We ran DFT (LDA) on rhombohedral ordered Mg0.5Hg0.5S (R3m) and found that its volume per atom is 23 A^3/atom.
When a sheet of In2TeSe (P63mc) (1 layer) is calculated with r2SCAN+D3(BJ), the cleavage energy is 0.2 J/m2.
We ran MACE-MPA-0+D3(BJ) (machine-learned potential) on rhombohedral AlInO3 (R3c) and found that its shear modulus (VRH average) is 95.71 GPa, its aggregate Young's modulus Y (VRH) is 242.5 GPa, its elastic tensor component C11 is 360.5 GPa, its elastic tensor component C12 is 156.6 GPa, its elastic tensor component C13 is 90.46 GPa and its elastic tensor component C33 is 228.6 GPa.
When the (11-20) surface plane of rhombohedral ordered Ga0.6Al0.4P (R3m) (5.8 Å film) is calculated with HSE06+D3(BJ), the calculated electronic band gap is 1.2 eV.
When Mg5CdTe5Se (P31m) is calculated with DFT-PBE, the formation energy per atom is -0.9 eV/atom.
We ran HSE06@PBE on neutral Cd on the Zn site (site 2 of 2) in rhombohedral Cd5Zn2SSe6 (R3m) (42-atom cell) and found that its calculated widest gap in the density of states around EF is 1.459 eV and its calculated E_LUMO − E_HOMO is 1.459 eV.
When a neutral Mg-on-Sb antisite in Mg2Ir4GaSb (R-3m) (32-atom cell, from the pure elements) is calculated with DFT-PBE, the ΔEf is -2.0 eV.
We ran DFT-PBEsol on monoclinic ordered Mg0.25Cd0.25Zn0.5O (Cm) and found that its softest optical mode frequency at q = 0 (negative if unstable) is 67.48 cm^-1.
When a sheet of CrI2 (Cmc21) (1 layer) is calculated with r2SCAN+rVV10 (remark: doubtful: it includes the strain energy of another functional's geometry), the formation energy per atom is -0.8 eV/atom.
We ran DFT (r2SCAN) on the (100) surface of GePb2 (I-4m2) (9.3 Å film) (remark: doubtful: it includes the strain energy of another functional's geometry) and found that its E_surf is 0.2 J/m2.
When a neutral Ge vacancy (site 2 of 6) in Ge3Si2C (Cm) (36-atom cell, from the pure elements) is calculated with PET-OMat-S (machine-learned potential), the ΔEf is 1.1 eV.
When a neutral Si vacancy (next to 1 Si and 3 Sn) in monoclinic SnSi2 (Cm) (30-atom cell, Sn-rich) is calculated with DFT (r2SCAN) (remark: doubtful: it includes the strain energy of another functional's geometry), the ΔEf is 2.5 eV.
We ran revPBE on the (110) surface plane of B2 LiAg (13.4 Å film) and found that its E_surf is 0.6 J/m2.
When rutile titanium dioxide (P4_2/mnm) is calculated with PW91, the volume per atom is 11 A^3/atom. When TiO2 (P42/mnm) is measured, the volume is 10.39 Å³/atom (300 K, diffraction).
When PbO (P4/nmm) is calculated with rVV10, the formation energy per atom is -1.2 eV/atom. In experiments on PbO (P4/nmm), the formation enthalpy is -219.2 kJ/mol (litharge, tetragonal, B10 type, 298 K).
When the (101) surface plane of CuAl2-type Ta2Ni (5.8 Å film) is calculated with DFT-PBE, the density of states within about 0.2 eV of the Fermi energy is 1.181 states/eV per atom.
We ran DFT (r2SCAN) on a neutral Hf vacancy (site 4 of 4) in tetragonal Hf8N5 (P-4m2) (26-atom cell) and found that its average displacement of first-nearest-neighbor atoms away from the defect site is 0.029 Å and its maximum host-atom displacement is 0.173 Å.
When Na2MnCl4 (Pbam) is calculated with DFT-PBEsol, the lattice parameter a is 6.872 Å, the length of lattice vector b is 11.72 Å and the c is 3.801 Å. As measured, it has a = 6.93, b = 11.86, c = 3.86 Å (diffraction, on the paper's own axes).
We ran PET-MAD-S 1.6 (machine-learned potential) on an In-for-Si substitution in tetragonal ordered Ge0.75Si0.25 (P-4m2) (1 in 8) and found that its substitution energy is 0.3 eV.
We ran DFT (r2SCAN) on tetragonal CuIn5Se8 (I-4m2) and found that its lattice parameter a is 7.966 Å and its c is 11.27 Å.
We ran DFT-PBEsol on the (110) surface of beta-Zn2V2O7 (C2/m) (5.0 Å film) and found that its electron affinity χ is 5.3 eV.
When a neutral Ta vacancy (site 2 of 2) in rhombohedral TiTa2NbC4 (R3m) (32-atom cell) is calculated with DFT-PBEsol, the density of states within about 0.4 eV of the Fermi energy is 0.270 states/eV per atom.
When a (11-20) film of BAlN2 (about 9 Å thick (on the ordered crystal's own axes), with In for the outermost Al) is calculated with DFT-PBEsol, the ionization potential is 4.2 eV.
We ran DFT-PBEsol on Pb substituting for Al in AlGaO3 (P-1) (1 in 6) and found that its calculated widest gap in the density of states around EF is 1.521 eV and its calculated E_LUMO − E_HOMO is 0.000 eV. In experiments on AlGaO3 (alloy, R-3c), the band gap is 6.45 eV (film, XPS energy-loss onset).
We ran DFT (LDA) on the (0001) surface plane of hexagonal molybdenum disilicide (10.9 Å film) and found that its work function φ is 4.5 eV. When MoSi2 (I4/mmm) is measured, the work function is 4.5 eV.
We ran PBE+D3(BJ) on a nanosheet of trigonal Pt3Se4Te2 (P3m1) (2 layers) (remark: doubtful) and found that its work function φ is 4.8 eV.
We ran rev-vdW-DF2 on neutral H in an interstitial position in trigonal RuFeCl6 (P-31m) (24-atom cell, from the pure elements) and found that its ΔEf is 0.0 eV.
We ran PET-OMat-S (machine-learned potential) on tetragonal Fe4Ni (I4/mmm) and found that its volume per atom is 12 A^3/atom.
We ran DFT-PBE on N substituting for O in WO3 (Pm-3m) (8.33% N) and found that its calculated E_LUMO − E_HOMO is 0.000 eV.
When a sheet of CdGeI4 (Pm) (2 layers) is calculated with DFT (LDA), the cleavage energy is 0.2 J/m2.
We ran MACE-MPA-0+D3(BJ) (machine-learned potential) on W2MoS3Se3 (Cm) and found that its volume per atom is 19 A^3/atom.
When a sheet of Ga6Te3SeS2 is calculated with DFT (LDA), the E_mix (reference: Ga2TeSe and Ga2TeS sheets of the same type) is 0.511 meV per atom.